Calculated properties

LaY3Te4O4 (C2) by r²SCAN+rVV10 → density of states within about 0.4 eV of the Fermi level 0.183 states/eV per atom
WNbVCrC3 (Pm, #6) by r2SCAN → density of states within about 0.4 eV of the Fermi level 0.587 states/eV per atom
SnMoTe4 (P-6m2, #187), neutral tin self-interstitial, 24-atom host supercell by r²SCAN+rVV10 → density of states within about 0.4 eV of the Fermi level 0.337 states/eV per atom
CaTaPd6 (P4/mmm, #123) by PBEsol (remark: doubtful) → density of states within about 0.4 eV of the Fermi level 0.332 states/eV per atom
TiIrZn2 (F-43m, #216), tantalum on the titanium site, 1 of 8 replaced by HSE06 → density of states within about 0.4 eV of the Fermi level 0.519 states/eV per atom
Nb2GaN (P6_3/mmc, #194), zinc on the gallium site, 12.5% Zn doping by PBEsol → density of states within about 0.4 eV of the Fermi level 0.490 states/eV per atom
Zr3Ir2NiZn2Ga (Cm, #8) by vdW-DF-C09 → density of states within about 0.4 eV of the Fermi level 0.633 states/eV per atom
PdNiSn4 (P21/c) by LDA → density of states within about 0.4 eV of the Fermi level 0.377 states/eV per atom
SrZn2AlSi (I4mm, #107), neutral aluminum monovacancy, 25-atom host supercell by OFR2 → density of states within about 0.4 eV of the Fermi level 0.326 states/eV per atom
GaAl3N2Sb2 (Cmm2, #35), selenium on the antimony site, 1 of 8 replaced by HSE06 → density of states within about 0.4 eV of the Fermi level 0.154 states/eV per atom
Mg2La8In (C2/m, #12) by HSE06 → density of states within about 0.4 eV of the Fermi level 0.885 states/eV per atom
Co5Pt2Ni (R3m, #160), copper on the cobalt site (site 3 of 5), 20% Cu doping by AM05 → density of states within about 0.4 eV of the Fermi level 1.163 states/eV per atom, spin polarisation near the Fermi level -61.85 %, net spin moment of the cell 8.034 μB, largest spin moment on one atom 1.810 μB
Ti2Ta2AlC3 (P3m1, #156), oxygen on the carbon site (site 4 of 6), 16.7% O doping by WC+SOC → density of states within about 0.4 eV of the Fermi level 0.354 states/eV per atom
LaPd6Si4 (P-6m2, #187), tin on the silicon site (9-fold site), 1 of 12 replaced by HSE06 → density of states within about 0.4 eV of the Fermi level 0.363 states/eV per atom
UBi2 (P4/nmm, #129) by HSE06 (remark: not the ground state) → density of states within about 0.4 eV of the Fermi level 0.346 states/eV per atom, spin polarisation near the Fermi level 7.48 %, largest spin moment on one atom 2.072 μB [lab value: ordered moment = 2.1 μB (for U)]
Au2Ag (Fddd, #70) by BLYP → density of states within about 0.4 eV of the Fermi level 0.282 states/eV per atom
Ga3AlN2P2 (R3m, #160), carbon on the nitrogen site (next to 4 Ga), 25% C doping by LDA → density of states within about 0.4 eV of the Fermi level 0.156 states/eV per atom
Nb2WGe2 (P4/mbm, #127) by vdW-DF3-opt1 → density of states within about 0.4 eV of the Fermi level 0.621 states/eV per atom
ScTi2Al4 (I4/mmm), neutral Ti vacancy, 28-atom cell by r²SCAN+D3(BJ)-ATM → density of states within about 0.4 eV of the Fermi level 0.797 states/eV per atom
Ti2RuZn (P4/mmm, #123) by r2SCAN → density of states within about 0.4 eV of the Fermi level 0.499 states/eV per atom
Ti2TaB6 (P-31m, #162), neutral titanium monovacancy, 54-atom host supercell by r²SCAN+SOC → density of states within about 0.4 eV of the Fermi level 0.175 states/eV per atom
Zr6RuTe2 (P-62m, #189) by HSE06 → density of states within about 0.4 eV of the Fermi level 0.548 states/eV per atom, shear modulus (Hill average) 68.48 GPa, Young's modulus (Hill average) 173.8 GPa, elastic constant C11 212.4 GPa, elastic constant C12 88.61 GPa, elastic constant C13 83.12 GPa
Pd2B (Pnnm, #58) by HISS → density of states within about 0.4 eV of the Fermi level 0.190 states/eV per atom
NbWSi3C5 (P3m1, #156), neutral carbon monovacancy (site 4 of 5), 40-atom host supercell by HSE06 → density of states within about 0.4 eV of the Fermi level 0.187 states/eV per atom